DFT results

orthorhombic ZnSiN2 [Pna21]; PET-MAD-S 1.6 (machine-learned potential); cell volume per atom 10.3 Å³/atom
FeMnPd6 [P4/mmm]; PBEsol; DOS near EF (about ±0.2 eV) 0.708 states/eV per atom; spin polarization near EF -17.16 %; largest atomic spin magnetic moment 3.803 Bohr magnetons
Ni2Si3V3 [Cmcm]; PBE; cell volume per atom 12.7 Å³/atom
S3W [P4/ncc]; PBEsol (remark: doubtful); orientationally averaged effective hole mass (harmonic average) 1.424 mₑ
Fe3Si [Pm-3n], lattice fixed to that of V3Si; PBEsol; magnetic moment 1.77 Bohr magnetons per atom; vs experiment: unstrained Fe3Si (D0_3 (AlFe3 type), Fm-3m): saturation moment per atom 1.21 μB (6.5 K)
C2GeSi3 [P3m1], at a pressure of 4.5 GPa; GFN1-xTB (tight binding); DOS near EF (about ±0.4 eV) 0.277 states/eV per atom
GeNbSiZr [Pmm2]; PET-OMAD-S (machine-learned potential); arithmetic mean of the Voigt and Reuss shear moduli 43.36 GPa; modulus of elasticity (Hill average) 117.1 GPa; VRH Poisson's ratio 0.351; longitudinal wave speed cL in a polycrystal 5.234 km/s; shear sound speed (polycrystalline) 2.510 km/s; Debye temperature from elastic constants 325.6 K
MoN4Ti2V [Cm]; GFN1-xTB (tight binding); cell volume per atom 8.5 Å³/atom
C3NbSi2 [P3m1], -3.6% biaxial strain parallel to (11-20); r2SCAN; cell volume per atom 11.1 Å³/atom
wurtzite BeTe [P6_3mc], -1.2% biaxial strain parallel to (0001); GW (G0W0@LDA); calculated band gap Eg 3.02 eV; vs experiment: unstrained BeTe (F-43m): band gap 2.8 eV (indirect)
SSeSn [Cm], +1.2% biaxial strain parallel to (100); PET-OMAD-S+D3(BJ) (machine-learned potential); cell volume per atom 22.6 Å³/atom
Ga3N5Y2 [I4/mmm]; PBEsol; ρ 6.442 g cm⁻³; average nearest-neighbour interatomic distance 2.031 Å; cell parameter a 3.315 Å; unit-cell edge length c 21.44 Å; mean Ga-site bond distance (CN = 6) 2.232 Å
MgO; PBE+D3(BJ); cell volume per atom 9.3 Å³/atom; vs experiment: volume 9.34 Å³/atom (diffraction)
HfO4Zr [P4/mmm], at a pressure of 10 GPa; MACE-MPA-0 (machine-learned potential); cell volume per atom 10.7 Å³/atom
hexagonal La2O2S [P-3m1]; PBE; static dielectric constant 17.5
NiPtSr [Imma]; PBEsol; heat of formation -0.47 eV atom⁻¹